BN in F-43m, +2% (001) biaxial strain
functional: PBE+D4
average volume per atom: 6.1 Å3/atom
expt.: unstrained BN (F-43m): volume 5.91 Å³/atom (diffraction)

TaWCo6 in P4/mmm, -1.2% biaxial strain in the (001) plane
functional: PBEsol
(001) out-of-plane strain: 1.123 %

ordered Hf0.75Ti0.25SeTe, two-dimensional (2D) nanosheet
functional: PBE
DOS within ~0.2 eV of EF: 0.235 states/eV per atom

In2Ga3AlSb6 in P3m1
functional: PBEsol
bulk modulus B0: 47 GPa

1T-WS2 in P-3m1
functional: LDA
remark: doubtful: it includes the strain energy of another functional's geometry
formation enthalpy: -0.72 eV/atom
expt.: WS2 (P63/mmc): formation enthalpy -259.41 kJ/mol (298 K)

Li in Fm-3m
functional: PBEsol
average volume per atom: 20.2 Å3/atom
expt.: volume 21.35 Å³/atom (diffraction)

fluorite-type LuH2 in Fm-3m, (111) in-plane biaxial strain of +1%, no out-of-plane cell relaxation
functional: PBE
DOS within ~0.2 eV of EF: 0.194 states/eV per atom
average vF: 7.161 10⁵ m/s
energy relative to the unstrained structure: 1.598 meV/atom
mean in-plane stress σ∥ (positive = tensile): 2.316 GPa

MoReS3Se in P3m1, (0001) in-plane biaxial strain of +3%, no out-of-plane cell relaxation
functional: PBE+D3(BJ)
⟨dNN⟩: 2.430 angstrom
minimum first-shell distance around S: 2.373 angstrom
largest S–ligand distance in the first coordination shell: 2.423 angstrom

ErNbC2 in R-3m
functional: MACE-MPA-0 (machine-learned potential)
bulk modulus B0: 228 GPa

Sc2GaN3 in C2/m
functional: LDA
average volume per atom: 10.4 Å3/atom

MgCdZnSe3 in P3m1
functional: PBEsol
remark: without LO-TO splitting
highest Γ-point phonon frequency: 298 1/cm

ordered Mg0.5Zn0.5Se in P3m1
functional: MACE-MPA-0 (machine-learned potential)
frequency of the lowest Γ-point optical mode (negative values denote imaginary frequencies): 27.60 1/cm

Ga4PN3 in P-43m
functional: PET-OMat-S (machine-learned potential)
average volume per atom: 13.8 Å3/atom

Cu2CdSnO4 in C2/m, +2% (001) biaxial strain
functional: PBEsol
largest O–ligand distance in the first coordination shell: 2.279 angstrom
(001) out-of-plane strain: -2.202 %

TaTiMo2 in P2/m
functional: PET-MAD-S 1.6 (machine-learned potential)
formation enthalpy: -0.10 eV/atom

AgGaS2 in Pmn21
functional: PBEsol
formation enthalpy: -0.43 eV/atom
expt.: AgGaS2 (I-42d): formation enthalpy -302.8 kJ/mol (298 K, EMF)

VCr2Sn in Fm-3m
functional: LDA
remark: doubtful
DOS within ~0.2 eV of EF: 0.384 states/eV per atom
average vF: 1.802 10⁵ m/s
DOS spin polarization near EF: -79.23 %
G_VRH: 82.85 GPa
isotropic Young's modulus in the Voigt–Reuss–Hill (VRH) scheme: 216.0 GPa
single-crystal elastic constant C11: 286.5 GPa

hexagonal close-packed La
functional: PBEsol
DOS within ~0.2 eV of EF: 1.832 states/eV per atom
average vF: 3.403 10⁵ m/s

HfSiSe in P4/nmm, +2% (001) biaxial strain
functional: PBE+D3(BJ)-ATM+SOC
frequency of the lowest Γ-point optical mode (negative values denote imaginary frequencies): 89.44 1/cm

ReMoO6 in Pmm2, uniaxial [010] strain of -4.5%
functional: PBEsol
a-axis length: 3.775 angstrom
cell parameter along the b axis: 7.207 angstrom
lattice parameter c: 3.884 angstrom
mass density: 5.941 g/cm³
⟨dNN⟩: 1.812 angstrom
minimum first-shell distance around Mo: 1.733 angstrom

ordered Sn0.5Ge0.5O2 in P21/c, -1% (001) biaxial strain
functional: PBEsol
average volume per atom: 10.6 Å3/atom

AuAlTi2O6 in Pmm2, at 15 GPa
functional: LAK
theoretical energy gap: 1.00 eV

TiMo2Si6 in C222
functional: LDA
formation enthalpy: -0.61 eV/atom

LiRhAl2 in Fm-3m
functional: PBEsol
mass density: 5.087 g/cm³
⟨dNN⟩: 2.590 angstrom
a-axis length: 5.981 angstrom
mean distance d_avg of the 8 nearest atoms from the Rh site: 2.590 angstrom
expt.: a = 5.977 Å (diffraction)

ordered In0.5Al0.5P0.5Sb0.5 in R3m
functional: PBEsol
average volume per atom: 27.2 Å3/atom

monoclinic ZnWO4, under +1.5% shear between [100] and [010]
functional: PBE
energy relative to the unstrained structure: 0.140 meV/atom
shear component of the stress tensor: 0.254 GPa

ZnLa2TiO6 in R-3
functional: r2SCAN
formation enthalpy: -3.32 eV/atom

Ti2V4O9 in P-3c1
functional: PBE+U
theoretical E_CBM − E_VBM over the mesh k-points only (may exceed the true Eg, taken as 0 if below 0.1 eV): 1.02 eV

KLaNbRuO6 in F-43m, uniaxial [111] strain of +3%
functional: PBEsol
theoretical energy gap: 0.00 eV

SiO2 in P6322
functional: CHGNet 0.3.0 (machine-learned potential)
average volume per atom: 16.2 Å3/atom
expt.: SiO2 (P3121): volume 12.56 Å³/atom (diffraction)

Fe2PtPdNi4 in Pmmm
functional: PBEsol
average volume per atom: 11.9 Å3/atom

PbZnTe2 in P-4m2
functional: PBEsol
remark: doubtful: the cell is unstable against strain in DFT
single-crystal elastic constant C11: 46.82 GPa
single-crystal elastic constant C12: 21.19 GPa
single-crystal elastic constant C13: 34.49 GPa
single-crystal elastic constant C33: 62.84 GPa
single-crystal elastic constant C44: -19.30 GPa